Formula & Space group & Case & experiment & Method & Remark & Result \\
\hline
AlBN2 & P-6m2 & - & - & PBE+D3(BJ) & - & volume 11.1 Å³/atom \\
NbTa$_2$TiC$_4$ & R3m & - & - & GGA-PBEsol & - & volume 10.7 Å³/atom \\
Mn$_5$O$_8$ & C2/m & -2.4% uniaxial strain along [010] & Mn5O8 (C2/m): a = 10.325 Å (9 K, neutron powder diffraction, on the paper's own axes); unstrained Mn5O8 (monoclinic, C2/m): density 4.85 g/cm³ (293 K) & GGA-PBEsol & doubtful: this method may have relaxed the cell to another structure than the given one & lattice constant a 9.640 Å; lattice constant b 5.522 Å; lattice constant c 4.887 Å; density 5.210 g/cm³; mean distance to the nearest neighbour 1.881 Å; shortest distance from O to its first shell of neighbours 1.849 Å \\
RuCo4Si10 & R-3m & +3% uniaxial strain along [0001], other dimensions held & - & GGA-PBE & - & density of states within about 0.4 eV of the Fermi level 0.378 states/eV per atom; energy relative to the unstrained cell 9.276 meV/atom; uniaxial stress, positive in tension 7.470 GPa \\
AlGa$_3$As$_4$ & P$\bar{4}$m2 & +1% biaxial strain in the (001) plane & - & GFN1-xTB (tight binding) & - & lowest optical phonon at the zone centre (negative if imaginary) 55.76 cm⁻¹ \\
Ba2ZrTiO6 & P4/mmm & -3% biaxial strain in the (001) plane & - & GGA-PBEsol & - & strain normal to the (001) plane 1.924 % \\
NbTaAl$_2$O$_8$ & Cm & - & - & GGA-PBE & doubtful & mean electron effective mass 2.77 m_e \\
CsKS & F-43m & - & - & LDA+SOC & - & computed band gap 1.78 eV \\
γ-indium(II) selenide & - & +3% uniaxial strain along [0001], other dimensions held & unstrained InSe (rhombohedral, R3m): smallest direct gap 1.35 eV & PBE0@PBE & - & computed smallest direct gap 1.373 eV \\
ThBi2 & P4/nmm & at 2 GPa & - & GGA-PBEsol & - & density of states within about 0.2 eV of the Fermi level 0.400 states/eV per atom \\
TiSiO$_4$ (titanium orthosilicate) & I$\bar{4}$ & - & - & GGA-PBE & doubtful & mean electron effective mass 3.86 m_e \\
TiWO$_4$ & I$\bar{4}$m2 & +3.6% shear strain between [100] and [001] & - & GGA-PBE & - & mean distance to the nearest neighbour 1.967 Å; shortest distance from W to its first shell of neighbours 1.967 Å; longest distance from W to its first shell of neighbours 2.062 Å \\
Ni$_4$YLuSi$_4$ & C2/m & - & - & GGA-PBEsol & - & formation energy -0.91 eV/atom \\
Pb3Si5 & Pmm2 & -1% uniaxial strain along [100] & - & r²SCAN & - & longest distance from Si to its first shell of neighbours 2.669 Å; mean transverse strain 0.353 % \\
HfSSe & P2/m & +1% uniaxial strain along [001], other dimensions held & - & HSE06@PBE & - & computed band gap 1.23 eV \\
MoReS2Se2 & - & sheet, +0.75% biaxial strain in its plane & - & GGA-PBEsol & - & mean distance to the nearest neighbour 2.421 Å; height between the outermost atoms 3.408 Å; shortest distance from Se to its first shell of neighbours 2.499 Å; longest distance from Se to its first shell of neighbours 2.572 Å \\